| Crystal | Symmetry | Case | Functional | Remark | Result | expt. |
|---|---|---|---|---|---|---|
| AgIn2AsTe2 | I-4m2 | temperature: 300 | Boltzmann equation in the hybrid HSE06 | - | average κ_L at 300 K (HSE06, BTE) 2.67 W m-1 K-1; κ_L along the lowest-κ direction at 300 K (HSE06, BTE) 1.69 W m-1 K-1; HSE06 Boltzmann-transport lattice thermal conductivity anisotropy (highest/lowest direction) at 300 K 1.87; average phonon linewidth as a percentage of frequency at 300 K from a BTE calculation at the HSE06 level 2.85 % | - |
| stannite CuZn2InS4 | I-42m | temperature: 300 | Boltzmann equation in the hybrid HSE06 | - | average κ_L at 300 K (HSE06, BTE) 13.46 W m-1 K-1; κ_L along the lowest-κ direction at 300 K (HSE06, BTE) 13.38 W m-1 K-1; HSE06 Boltzmann-transport lattice thermal conductivity anisotropy (highest/lowest direction) at 300 K 1.02; average phonon linewidth as a percentage of frequency at 300 K from a BTE calculation at the HSE06 level 1.90 %; HSE06 BTE fraction of phonon thermal conductivity arising from intermode tunneling at 300 K 1.00 % | - |
| CuZn3InS5 | C222_1 | temperature: 300, grain: 20 | Boltzmann equation in the hybrid HSE06 | - | average κ_L at 300 K (HSE06, BTE) 12.19 W m-1 K-1; κ_L along the lowest-κ direction at 300 K (HSE06, BTE) 10.31 W m-1 K-1; HSE06 Boltzmann-transport lattice thermal conductivity anisotropy (highest/lowest direction) at 300 K 1.33; average phonon linewidth as a percentage of frequency at 300 K from a BTE calculation at the HSE06 level 1.94 %; directionally averaged HSE06 κ_L at 300 K with 20 nm grains 2.08 W m-1 K-1 | - |
| α-quartz silicon dioxide | - | temperature: 300 | Boltzmann equation in the hybrid HSE06 | - | average κ_L at 300 K (HSE06, BTE) 4.74 W m-1 K-1; κ_L along the lowest-κ direction at 300 K (HSE06, BTE) 3.99 W m-1 K-1; HSE06 Boltzmann-transport lattice thermal conductivity anisotropy (highest/lowest direction) at 300 K 1.56; average phonon linewidth as a percentage of frequency at 300 K from a BTE calculation at the HSE06 level 2.30 %; HSE06 BTE fraction of phonon thermal conductivity arising from intermode tunneling at 300 K 9.00 % | thermal conductivity = 7.69 W/(m K) (alpha-quartz, polycrystal, 298 K) |
| In5SnSb3Te | P1 | temperature: 300 | Boltzmann equation in the hybrid HSE06 | k-mesh untested | average κ_L at 300 K (HSE06, BTE) 5.92 W m-1 K-1; κ_L along the lowest-κ direction at 300 K (HSE06, BTE) 5.86 W m-1 K-1; HSE06 Boltzmann-transport lattice thermal conductivity anisotropy (highest/lowest direction) at 300 K 1.02 | - |
| MgHgTe2 | I-42d | temperature: 300 | Boltzmann equation in the hybrid HSE06 | - | average κ_L at 300 K (HSE06, BTE) 1.19 W m-1 K-1; κ_L along the lowest-κ direction at 300 K (HSE06, BTE) 1.19 W m-1 K-1; HSE06 Boltzmann-transport lattice thermal conductivity anisotropy (highest/lowest direction) at 300 K 1.02; mean fractional phonon linewidth ⟨Γ/ω⟩ at T = 300 K from HSE06 3.1 % | - |
| CaCdSeS | P3m1 | temperature: 300 | Boltzmann equation in the hybrid HSE06 | - | average κ_L at 300 K (HSE06, BTE) 3.48 W m-1 K-1; κ_L along the lowest-κ direction at 300 K (HSE06, BTE) 2.06 W m-1 K-1; HSE06 Boltzmann-transport lattice thermal conductivity anisotropy (highest/lowest direction) at 300 K 2.04; average phonon linewidth as a percentage of frequency at 300 K from a BTE calculation at the HSE06 level 3.21 %; HSE06 BTE fraction of phonon thermal conductivity arising from intermode tunneling at 300 K 2.85 % | - |
| Lu2WO6 | P2/c | temperature: 300 | Boltzmann equation in the hybrid HSE06 | - | average κ_L at 300 K (HSE06, BTE) 4.51 W m-1 K-1; κ_L along the lowest-κ direction at 300 K (HSE06, BTE) 3.74 W m-1 K-1; HSE06 Boltzmann-transport lattice thermal conductivity anisotropy (highest/lowest direction) at 300 K 1.35; average phonon linewidth as a percentage of frequency at 300 K from a BTE calculation at the HSE06 level 2.11 %; HSE06 BTE fraction of phonon thermal conductivity arising from intermode tunneling at 300 K 11.04 % | - |
| zincblende magnesium telluride | - | temperature: 300 | Boltzmann equation in the hybrid HSE06 | - | average κ_L at 300 K (HSE06, BTE) 17.83 W m-1 K-1; κ_L along the lowest-κ direction at 300 K (HSE06, BTE) 17.83 W m-1 K-1; HSE06 Boltzmann-transport lattice thermal conductivity anisotropy (highest/lowest direction) at 300 K 1.00; average phonon linewidth as a percentage of frequency at 300 K from a BTE calculation at the HSE06 level 0.80 %; HSE06 BTE fraction of phonon thermal conductivity arising from intermode tunneling at 300 K 1.00 % | - |
| wurtzite-derived Mg2PN3 | - | temperature: 300 | Boltzmann equation in the hybrid HSE06 | - | average κ_L at 300 K (HSE06, BTE) 28.39 W m-1 K-1; κ_L along the lowest-κ direction at 300 K (HSE06, BTE) 23.25 W m-1 K-1; HSE06 Boltzmann-transport lattice thermal conductivity anisotropy (highest/lowest direction) at 300 K 1.40; average phonon linewidth as a percentage of frequency at 300 K from a BTE calculation at the HSE06 level 0.89 %; HSE06 BTE fraction of phonon thermal conductivity arising from intermode tunneling at 300 K 1.40 % | - |
| Ba2V2Te2O11 | P21/m | temperature: 300 | Boltzmann equation in the hybrid HSE06 | - | average κ_L at 300 K (HSE06, BTE) 0.78 W m-1 K-1; κ_L along the lowest-κ direction at 300 K (HSE06, BTE) 0.59 W m-1 K-1; HSE06 Boltzmann-transport lattice thermal conductivity anisotropy (highest/lowest direction) at 300 K 1.69; average phonon linewidth as a percentage of frequency at 300 K from a BTE calculation at the HSE06 level 6.50 %; HSE06 BTE fraction of phonon thermal conductivity arising from intermode tunneling at 300 K 48.00 % | - |
| WO3 | P21/c | temperature: 300 | Boltzmann equation in the hybrid HSE06 | - | average κ_L at 300 K (HSE06, BTE) 7.87 W m-1 K-1; κ_L along the lowest-κ direction at 300 K (HSE06, BTE) 5.16 W m-1 K-1; HSE06 Boltzmann-transport lattice thermal conductivity anisotropy (highest/lowest direction) at 300 K 1.98; average phonon linewidth as a percentage of frequency at 300 K from a BTE calculation at the HSE06 level 2.74 %; HSE06 BTE fraction of phonon thermal conductivity arising from intermode tunneling at 300 K 7.36 % | - |
| stannite Cu2HgGeTe4 | - | temperature: 300 | Boltzmann equation in the hybrid HSE06 | k-mesh untested | average κ_L at 300 K (HSE06, BTE) 2.73 W m-1 K-1; κ_L along the lowest-κ direction at 300 K (HSE06, BTE) 2.30 W m-1 K-1; HSE06 Boltzmann-transport lattice thermal conductivity anisotropy (highest/lowest direction) at 300 K 1.28 | - |
| MgScAlO4 | R3m | temperature: 300 | Boltzmann equation in the hybrid HSE06 | - | average κ_L at 300 K (HSE06, BTE) 24.56 W m-1 K-1; κ_L along the lowest-κ direction at 300 K (HSE06, BTE) 19.43 W m-1 K-1; HSE06 Boltzmann-transport lattice thermal conductivity anisotropy (highest/lowest direction) at 300 K 1.40; average phonon linewidth as a percentage of frequency at 300 K from a BTE calculation at the HSE06 level 1.34 %; HSE06 BTE fraction of phonon thermal conductivity arising from intermode tunneling at 300 K 1.39 % | MgScAlO4 (R-3m): thermal conductivity = 4.2 W/(m K) (295 K, laser flash) |
| LuBiS3 | R3c | temperature: 300 | Boltzmann equation in the hybrid HSE06 | - | average κ_L at 300 K (HSE06, BTE) 1.95 W m-1 K-1; κ_L along the lowest-κ direction at 300 K (HSE06, BTE) 1.84 W m-1 K-1; HSE06 Boltzmann-transport lattice thermal conductivity anisotropy (highest/lowest direction) at 300 K 1.18; average phonon linewidth as a percentage of frequency at 300 K from a BTE calculation at the HSE06 level 4.49 %; HSE06 BTE fraction of phonon thermal conductivity arising from intermode tunneling at 300 K 12.52 % | - |
| perovskite gadolinium manganite | - | temperature: 300 | Boltzmann equation in the hybrid HSE06 | without scattering by spins | average κ_L at 300 K (HSE06, BTE) 5.42 W m-1 K-1; κ_L along the lowest-κ direction at 300 K (HSE06, BTE) 4.36 W m-1 K-1; HSE06 Boltzmann-transport lattice thermal conductivity anisotropy (highest/lowest direction) at 300 K 1.58 | - |
| Al2SnO4F2 | Pnma | temperature: 300 | Boltzmann equation in the hybrid HSE06 | - | average κ_L at 300 K (HSE06, BTE) 8.64 W m-1 K-1; κ_L along the lowest-κ direction at 300 K (HSE06, BTE) 8.34 W m-1 K-1; HSE06 Boltzmann-transport lattice thermal conductivity anisotropy (highest/lowest direction) at 300 K 1.10; average phonon linewidth as a percentage of frequency at 300 K from a BTE calculation at the HSE06 level 1.19 %; HSE06 BTE fraction of phonon thermal conductivity arising from intermode tunneling at 300 K 6.27 % | - |
| Cu6ZnFe2Sn3S12 | I-4 | temperature: 300 | Boltzmann equation in the hybrid HSE06 | without scattering by spins, k-mesh untested | average κ_L at 300 K (HSE06, BTE) 6.95 W m-1 K-1; κ_L along the lowest-κ direction at 300 K (HSE06, BTE) 6.48 W m-1 K-1; HSE06 Boltzmann-transport lattice thermal conductivity anisotropy (highest/lowest direction) at 300 K 1.11 | - |
| double perovskite Ba2NiMoO6 | - | temperature: 300 | Boltzmann equation in the hybrid HSE06 | without scattering by spins | average κ_L at 300 K (HSE06, BTE) 5.78 W m-1 K-1; κ_L along the lowest-κ direction at 300 K (HSE06, BTE) 5.78 W m-1 K-1; HSE06 Boltzmann-transport lattice thermal conductivity anisotropy (highest/lowest direction) at 300 K 1.00 | - |
| ε-indium sulphide | - | temperature: 300 | Boltzmann equation in the hybrid HSE06 | - | average κ_L at 300 K (HSE06, BTE) 3.42 W m-1 K-1; κ_L along the lowest-κ direction at 300 K (HSE06, BTE) 3.14 W m-1 K-1; HSE06 Boltzmann-transport lattice thermal conductivity anisotropy (highest/lowest direction) at 300 K 1.27; average phonon linewidth as a percentage of frequency at 300 K from a BTE calculation at the HSE06 level 3.30 %; HSE06 BTE fraction of phonon thermal conductivity arising from intermode tunneling at 300 K 7.17 % | - |
| ScIn(BO3)2 | R-3 | temperature: 300 | Boltzmann equation in the hybrid HSE06 | - | average κ_L at 300 K (HSE06, BTE) 13.35 W m-1 K-1; κ_L along the lowest-κ direction at 300 K (HSE06, BTE) 12.00 W m-1 K-1; HSE06 Boltzmann-transport lattice thermal conductivity anisotropy (highest/lowest direction) at 300 K 1.17; average phonon linewidth as a percentage of frequency at 300 K from a BTE calculation at the HSE06 level 1.16 %; HSE06 BTE fraction of phonon thermal conductivity arising from intermode tunneling at 300 K 2.25 % | - |
| MgZnO2 | Pna2_1 | temperature: 300 | Boltzmann equation in the hybrid HSE06 | - | average κ_L at 300 K (HSE06, BTE) 27.53 W m-1 K-1; κ_L along the lowest-κ direction at 300 K (HSE06, BTE) 26.25 W m-1 K-1; HSE06 Boltzmann-transport lattice thermal conductivity anisotropy (highest/lowest direction) at 300 K 1.13; average phonon linewidth as a percentage of frequency at 300 K from a BTE calculation at the HSE06 level 0.82 %; HSE06 BTE fraction of phonon thermal conductivity arising from intermode tunneling at 300 K 0.92 % | - |
| ZnIn2SnO6 | Ibca | temperature: 300 | Boltzmann equation in the hybrid HSE06 | - | average κ_L at 300 K (HSE06, BTE) 5.23 W m-1 K-1; lowest principal lattice thermal conductivity κ_lat at T = 300 K with the HSE06 hybrid functional 5.11 W m-1 K-1; ratio of the largest to the smallest principal lattice thermal conductivity at 300 K calculated with the HSE06 hybrid functional 1.05; mean fractional phonon linewidth ⟨Γ/ω⟩ at T = 300 K from HSE06 3.1 %; HSE06 BTE fraction of phonon thermal conductivity arising from intermode tunneling at 300 K 15.95 % | - |
| magnesium aluminum oxide spinel | Fd-3m | temperature: 300 | Boltzmann equation in the hybrid HSE06 | - | average κ_L at 300 K (HSE06, BTE) 36.10 W m-1 K-1; κ_L along the lowest-κ direction at 300 K (HSE06, BTE) 36.10 W m-1 K-1; HSE06 Boltzmann-transport lattice thermal conductivity anisotropy (highest/lowest direction) at 300 K 1.00; average phonon linewidth as a percentage of frequency at 300 K from a BTE calculation at the HSE06 level 0.79 %; HSE06 BTE fraction of phonon thermal conductivity arising from intermode tunneling at 300 K 3.47 % | thermal conductivity = 0.15 W/(cm K) (spinel, single crystal, 298 K) |